A15 V3Si (Pm-3n): calculated and measured properties

Volume
- calculated, optB88-vdW: 12.93 Å³/atom
- calculated, LDA: 12.27 Å³/atom
- calculated, r2SCAN+D4: 12.7 Å³/atom
- calculated, PBE: 13.01 Å³/atom
- calculated, HSE06: 12.67 Å³/atom
- calculated, PET-OMATPES (a learned potential that was trained on r2SCAN), at its own relaxed structure and not DFT's: 12.83 Å³/atom
- calculated, r2SCAN: 12.79 Å³/atom
- calculated, PET-OMat (a learned potential that was trained on PBE), at its own relaxed structure and not DFT's: 12.99 Å³/atom
- calculated, PBE0: 12.65 Å³/atom
- calculated, PBE+rVV10L: 12.9 Å³/atom
- calculated, r2SCANh: 12.66 Å³/atom
- calculated, vdW-DF2: 13.57 Å³/atom
- calculated, SevenNet-l3i5 (machine-learned potential): 13.04 Å³/atom
- calculated, r2SCAN-L: 12.87 Å³/atom
- lab: 13.15 Å³/atom (diffraction)
- lab: 13.30 Å³/atom (diffraction)
- lab: 13.24 Å³/atom (diffraction)
- lab: 13.03 Å³/atom (diffraction)

Formation energy
- calculated, LDA: -0.512 eV/atom
- calculated, PBE: -0.465 eV/atom
- calculated, r2SCAN: -0.509 eV/atom
- calculated, vdW-DF-cx: -0.49 eV/atom
- calculated, MS-B86bl: -0.458 eV/atom
- calculated, PET-OMAD-S (machine-learned potential): -0.52 eV/atom
- calculated, PET-OMat-S (machine-learned potential): -0.467 eV/atom
- calculated, HSE06: -0.558 eV/atom
- calculated, rVV10: -0.402 eV/atom
- calculated, SCAN: -0.482 eV/atom
- calculated, MS1: -0.418 eV/atom
- calculated, MACE-MPA-0 (machine-learned potential): -0.462 eV/atom
- calculated, PBEsol: -0.515 eV/atom
- calculated, r2SCAN+rVV10: -0.52 eV/atom
- lab: -185.6 kJ/mol, or -0.4809 eV/atom (formation enthalpy, powder, calorimetry)
- lab: -186 kJ/mol, or -0.481 eV per atom (formation enthalpy)

Thermal expansion at 300 K
- calculated, PBEsol: 7.203 10⁻⁶/K
- calculated, PET-OMAD-S (machine-learned potential): 8.454 10⁻⁶/K
- lab: 8 10⁻⁶/K (A15, Cr3Si type)
- lab: 7.5 10⁻⁶/K (single crystal, 295 K)
- lab: 7.92 10⁻⁶/K (cubic)